First-principles data

PtNiSi2 [No. 6] (+3% shear strain between [100] and [010]) was studied in GGA-PBEsol, where its ⟨dNN⟩ equals 2.353 Å, its minimum first-shell coordination distance d_min of Ni equals 2.306 Å and its first-shell Ni bond distance (max.) equals 3.029 Å.
NbMn2Al [Fm-3m] (on the lattice of VMn2Al) was studied in PW91, where its density of states within about 0.2 eV of the Fermi energy equals 0.739 states/eV per atom, its average Fermi velocity equals 2.536 10⁵ m/s, its spin polarization P close to the Fermi level equals -83.87 % and its maximum local spin moment equals 1.074 μB.
Within r²SCAN, Fe2PtPd [Pmmm] (remark: doubtful: it includes the strain energy of another functional's geometry) is found to have a formation enthalpy of -0.22 eV/atom.
SnSi2CGe2 [No. 44] (+2% biaxial strain in the (001) plane, other dimensions held) was studied in GGA-PBEsol (remark: doubtful), where its strain energy equals 8.712 meV atom⁻¹.
B20 MnSi [P213] (+1% uniaxial strain along [110]) was studied in PET-OMat-S (machine-learned potential), where its strain energy equals 1.040 meV atom⁻¹ and its uniaxial stress σ (positive in tension) equals 2.900 GPa.
W2Mo2S7Se [No. 156] (-2% biaxial strain in the (0001) plane) was studied in PBE+D3(BJ), where its unit-cell parameter a equals 3.103 Å, its length of lattice vector c equals 24.53 Å, its volumetric mass density equals 7.006 g/cm^3, its ⟨dNN⟩ equals 2.402 Å, its minimum first-shell coordination distance d_min of Se equals 2.516 Å and its first-shell Se bond distance (max.) equals 2.516 Å.
Na2AgInP2 [P-4m2] was studied in GGA-PBE (remark: doubtful), where its G_VRH equals 14.30 GPa, its Young's modulus (Voigt–Reuss–Hill average) equals 38.49 GPa, its elastic stiffness c11 equals 81.29 GPa, its elastic stiffness c12 equals 25.33 GPa, its elastic stiffness c13 equals 23.03 GPa and its elastic stiffness c33 equals 71.25 GPa.
Within GGA-PBE, B2 RhAl [Pm-3m] is found to have an average volume per atom of 13.6 Å³/atom.
Within GGA-PBE, Au7Cu3 [No. 5] is found to have an average volume per atom of 16.7 Å³/atom.
Measurements on unstrained CdO (rocksalt, Fm-3m) find a highest zone-centre phonon of 262 cm⁻¹ (infrared measurements). Within GGA-PBEsol, wurtzite cadmium oxide [No. 186] (+2% biaxial strain in the (0001) plane, other dimensions held) (remark: without LO-TO splitting) is found to have a highest phonon wavenumber at q = 0 (without LO–TO splitting) of 408 1/cm.
Within PET-OMat-S (machine-learned potential), Mg2Cd3SeTe4 [No. 8] (+3% uniaxial strain along [010]) is found to have an average volume per atom of 34.3 Å³/atom.
Within SevenNet-0 (machine-learned potential), Ba3TaSn2O9 [No. 123] is found to have a formation enthalpy of -2.49 eV/atom.
Within LDA, In (indium) [No. 166] is found to have a density of states within about 0.4 eV of the Fermi energy of 0.442 states/eV per atom.
Within revPBE+SOC, ScAg3C [No. 221] is found to have a density of states within about 0.2 eV of the Fermi energy of 0.808 states/eV per atom.
Within GGA-PBE, HfVO4 [No. 4] is found to have a density of states within about 0.4 eV of the Fermi energy of 0.404 states/eV per atom, a spin polarization P close to the Fermi level of 97.95 % and a maximum local spin moment of 0.785 μB.
HfZr3O8 [No. 71] was studied in GGA-PBE (remark: doubtful), where its electron effective mass equals 0.85 mₑ.